Calculated properties

formula  symmetry  system  functional  mean atomic volume [Å^3/atom]  measured
SrAgTeCl  P4/nmm  -  r2SCAN  27.0  -
BaPbCl  R3̄m  -  rev-vdW-DF2  34.9  -
Pd₂Si  P6₃/mmc  -  PET-OMat-S (machine-learned potential)  14.4  Pd2Si (P-62m): volume = 13.94 Å³/atom (diffraction)
LaSc₃S₆  Imm2  -  PBEsol  21.6  -
CrPd₂Ag  P4/mmm  -  rVV10  15.9  -
RhPt₃  Pmmn  -  HSEsol  14.5  -
VPt4  C2/m  -  PBEsol  14.5  -
C₁₀H₇F₂N₃O  P1̄  at 1 GPa  SevenNet-0+D3(BJ) (machine-learned potential)  9.3  C10H7F2N3O (P-1) at ambient pressure: volume = 10.66 Å³/atom (294 K, diffraction)